DFT results

Task: estimate the PBEsol result for GaAl₂P₂As (I4̄m2, no. 119) (remark: without LO-TO splitting).
Answer: top optical phonon 438 cm⁻¹

Q: What does HSE06 give for FrNbN₂ (Fd3̄m, no. 227)?
A: The energy of formation is -0.80 eV per atom.

Task: estimate the SevenNet-l3i5 (machine-learned potential) result for Sc₂Mn₂CoNi₃ (Fmmm, no. 69) (remark: doubtful: it relaxed to a cell whose proportions differ from the given one's by over 8%).
Answer: energy of formation -0.28 eV per atom

Task: estimate the PBEsol result for Be3ZnSe4 (P-43m) (+1.5% biaxial strain in the (110) plane).
Answer: energy relative to the unstrained cell 3.765 meV/atom and mean in-plane stress, positive in tension 2.325 GPa

Q: What does HSE06 give for CuAu2In (P4/mmm) (remark: doubtful: it includes the strain energy of another functional's geometry)?
A: The energy of formation is -0.13 eV per atom.

Task: estimate the SOGGA11 result for Sr₄PbTe₃Se₂ (Cm, no. 8).
Answer: hole mass (harmonic mean over directions) 0.353 m_e and energy of mixing from Sr4PbSe5 and Sr4PbTe5 in the I4/m structure 15.86 meV/atom

Q: What does N12 give for Na₂Mg₂AsSb (P4mm, no. 99)?
A: The elastic constant C13 is 17.21 GPa, the elastic constant C33 is 56.62 GPa, the elastic constant C44 is 16.18 GPa, the Poisson's ratio (Hill average) is 0.241, the longitudinal speed of sound in a polycrystal is 4.237 km/s and the transverse speed of sound in a polycrystal is 2.475 km/s.

Task: estimate the PBEsol result for Y₂SnS₄ (C2/m, no. 12).
Answer: bulk modulus 51 GPa

Experiment gives Er2BiO2 (I4/mmm) c = 13.15 Å (powder).
Q: What does PBEsol give for anti-ThCr2Si2-type Er₂BiO₂ (remark: doubtful)?
A: The lattice constant c is 13.88 Å.

Q: What does r2SCAN give for B27 TiSi (-0.5% biaxial strain parallel to (001))?
A: The electron-phonon coupling constant λ is 0.118 and the electrons' mean free path at 300 K is 16.07 nm.

Q: What does LDA give for Ag₄SnSb (C2/m, no. 12) (remark: doubtful: it includes the strain energy of another functional's geometry)?
A: The energy of formation is 0.05 eV per atom.

Task: estimate the r2SCAN result for BaCaIn2Al2Te8 (P422) (-1% biaxial strain in the (001) plane) (remark: without LO-TO splitting).
Answer: top optical phonon 324 cm⁻¹

Task: estimate the r2SCAN result for BaTiNb2O8 (P-3m1) (remark: without LO-TO splitting).
Answer: top optical phonon 961 cm⁻¹

Q: What does HSE06 give for GaAl2As3 (C222) (on the lattice of GaAl2P3)?
A: The calculated band gap is 1.88 eV.

Task: estimate the r²SCAN+D3(BJ) result for TaPt₂Se₄STe (Cm, no. 8).
Answer: volume 22.1 Å³ per atom

Task: estimate the AM05 result for LaZnGa (P63/mmc).
Answer: density of states within about 0.2 eV of the Fermi level 0.758 states/eV per atom